DFT results

1. KFeO2 (space group Pbca): r2SCAN meta-GGA site-resolved spin magnetic moment of Fe 3.50 μB [experiment: ordered moment = 3.91 μB (for Fe, neutron powder diffraction)]
2. rutile iron difluoride: revTPSS elastic constant C33 167 GPa, elastic constant C44 32.6 GPa, elastic constant C66 73.5 GPa [experiment: C33 = 173.2 GPa (298 K)]
3. thallium silver selenide (TlAgSe2) (space group P-31m): r2SCAN0 (remark: it relaxed far from the starting structure) unit cell dimension a 12.017 angstrom, c-axis lattice parameter 6.367 angstrom [experiment: a = 9.7, c = 8.25 Å (diffraction)]
4. tetragonal caesium superoxide (space group I4/mmm): r2SCAN0 ΔE_f -0.9 eV per atom [experiment: formation enthalpy = -286 kJ/mol (298 K)]
5. xenotime ytterbium(III) phosphate: vdW-DF2 net magnetic moment μ 0.2 μB/atom
6. AsKSe2 (space group Cc), structure relaxed with r2SCAN+rVV10: DD-r2SCANH with spin-orbit coupling calculated minimum direct energy gap 2.87 eV
7. KOH (caustic potash) (space group P2_1/c): MS2 calculated VBM–CBM gap 4.2 eV
8. monoclinic zinc tungsten oxide: BLYP static dielectric constant 22 [experiment: static permittivity = 15 (microwave permittivity)]
9. inverse spinel magnesium thioindate (space group Imma): HSEsol (remark: in the model cell's axes, which needn't be the real crystal's) elastic constant C11 135 GPa, elastic constant C12 42.1 GPa, elastic constant C13 68.9 GPa, elastic constant C33 103 GPa, elastic constant C44 42.4 GPa, elastic constant C66 17.1 GPa
10. alpha-quartz-type gallium(III) arsenate: HSEsol calculated minimum direct energy gap 5.60 eV
11. beta-iron monoboride (space group Pnma): rev-vdW-DF2 elastic constant C33 519 GPa, elastic constant C44 205 GPa, elastic constant C66 197 GPa
12. defect chalcopyrite zinc indium telluride: DFT (PBEsol) ΔE_f -0.3 eV per atom